First-principles data

[HSE06] BaGa12O19 [P63mc, No. 186]: volume = 10.5 Å³/atom
[HSE06] monoclinic AgO: volume = 14.0 Å³/atom; vs measured: volume = 13.33 Å³/atom (diffraction)
[r²SCAN+rVV10] BiAlTeCl4 [I-4]: volume = 30.5 Å³/atom; vs measured: volume = 30.81 Å³/atom (diffraction)
[r²SCAN] Co4GeO8 [F-43m, No. 216]: volume = 9.7 Å³/atom
[r²SCAN] Ca7Ce8H48MnRe8 [F-43m, No. 216]: volume = 10.9 Å³/atom
[r²SCAN+rVV10] Ag3PbS4 [I-42m, No. 121]: volume = 24.1 Å³/atom
[HSE06] trigonal O2SY2: volume = 16.3 Å³/atom
[vdW-DF-cx] kawazulite (Bi2SeTe2): volume = 32.0 Å³/atom
[r²SCAN+rVV10] Bi6Ca5Tl2 [Pbam, No. 55]: volume = 31.7 Å³/atom
[r²SCAN+U] CoCu16O32Y7 [P1, No. 1]: volume = 10.7 Å³/atom
[r²SCAN] TaMn2Al5 [I4/mmm]: volume = 14.5 Å³/atom
[r²SCAN] ErPd2Si2 [I4/mmm, No. 139]: volume = 16.7 Å³/atom; vs measured: volume = 16.34 Å³/atom (diffraction)
[r²SCAN] Ir5Sc6Zn [Immm, No. 71]: volume = 16.8 Å³/atom
[HSEsol] ordered AgGaTe0.875Se0.125S [P1, No. 1]: volume = 24.7 Å³/atom
[HSEsol] scheelite-type O4RbTc [I41/a, No. 88]: volume = 18.4 Å³/atom; vs measured: volume = 18.70 Å³/atom (diffraction)
[PBEsol] hexagonal B2Nb: volume = 9.1 Å³/atom
[r²SCAN] As4Cd5Rb2 [Cmcm, No. 63]: volume = 27.3 Å³/atom; vs measured: volume = 26.81 Å³/atom (200 K, diffraction)
[r²SCAN] Ta3SiC2 [P63/mmc]: volume = 12.8 Å³/atom
[r²SCAN] Ga2Ni2Sr [Fddd, No. 70]: volume = 18.6 Å³/atom
[r²SCAN+U] GeNiO4Zn [Pnma, No. 62]: volume = 10.9 Å³/atom
[r²SCAN] AcAlO3 [Pm-3m]: volume = 11.5 Å³/atom
[r²SCAN] KO6SrTbW [F-43m, No. 216]: volume = 14.3 Å³/atom
[r²SCAN+rVV10] ilmenite-type NaNbO3 [R-3, No. 148]: volume = 12.6 Å³/atom; vs measured: volume = 12.83 Å³/atom (diffraction)
[r²SCAN+rVV10] Bi-II: volume = 33.2 Å³/atom; vs measured: Bi (R-3m): volume = 34.99 Å³/atom (4 K, diffraction)
[HSE06] ordered In0.25Al0.75P [P-43m, No. 215]: volume = 21.7 Å³/atom
[r²SCAN] Hf2N3Y2 [R-3m, No. 166]: volume = 15.0 Å³/atom
[r²SCAN+rVV10] hexagonal perovskite Ba5O15Ta4: volume = 14.2 Å³/atom; vs measured: volume = 14.23 Å³/atom (diffraction)
[PBEsol] Ba3Pt8Tl [R3m, No. 160]: volume = 20.0 Å³/atom
[r²SCAN] V [Im-3m]: volume = 13.3 Å³/atom; vs measured: volume = 13.82 Å³/atom (diffraction)
[HSE06] ordered Cd0.8Zn0.2S [I-4, No. 82]: volume = 24.3 Å³/atom
[r²SCAN] wurtzite-derived GeMgN2: volume = 11.8 Å³/atom
[r²SCAN+rVV10] Bi2SnTe4 [R-3m, No. 166]: volume = 33.9 Å³/atom